DFT results

| crystal | symmetry | case | theory | remark | result | measured |
|---|---|---|---|---|---|---|
| YSc2In2N5 | R-3m | +1% biaxial strain in the (11-20) plane | GGA-PBE | - | hole mass (harmonic mean over directions) 0.431 m_e | - |
| SnHfS₄ | - | nanosheet | DFT-LDA | - | electron affinity 6.6 eV | - |
| α-BFO | - | biaxially strained by +1.5% in the (0001) plane | GGA-PBEsol | doubtful | mean electron effective mass 4.14 electron masses | - |
| 3R-MoSSe | R3m | biaxially strained by -2% in the (0001) plane | PBE+D3(BJ) | - | strain normal to the (0001) plane 1.185 % | - |
| hexagonal diamond tin | - | - | rSCAN | - | volume 35 Å³ per atom | Sn (I41/amd): volume 27.06 Å³/atom (298 K, diffraction) |
| Hf₂ZnMgO₆ | R3 | - | SevenNet-0+D3(BJ) (machine-learned potential) | - | volume 12 Å³ per atom | - |
| Ta₂Nb₂CN₃ | Cmmm | - | r²SCAN | - | density of states within about 0.2 eV of the Fermi level 0.357 states/eV per atom | - |
| Mg3HgF8 | Pmmm | - | GGA-PBEsol | doubtful | lowest optical phonon at the zone centre (negative if imaginary) -47.14 cm⁻¹ | - |
| body-centered cubic gold | - | - | revPBE | - | density of states within about 0.2 eV of the Fermi level 0.291 states/eV per atom; mean Fermi velocity 13.76 10⁵ m/s | - |
| barium manganite | P6₃mc | alternating spin-up and spin-down (101̄0) planes | GGA-PBEsol | - | density 5.962 g/cm³; mean distance to the nearest neighbour 2.083 Å | BaMnO3 (α, BaNiO3 type, P63mc): density 6.06 g/cm³ (pycnometry) |
| RuCo2 | Amm2 | - | MS2 | doubtful: the cell isn't fully relaxed | volume 12 Å³ per atom | - |
| LiCH₃O₃ | Pna2₁ | biaxially strained by -1% in the (001) plane | PBE+D3(BJ) | doubtful | mean electron effective mass 2.94 electron masses | - |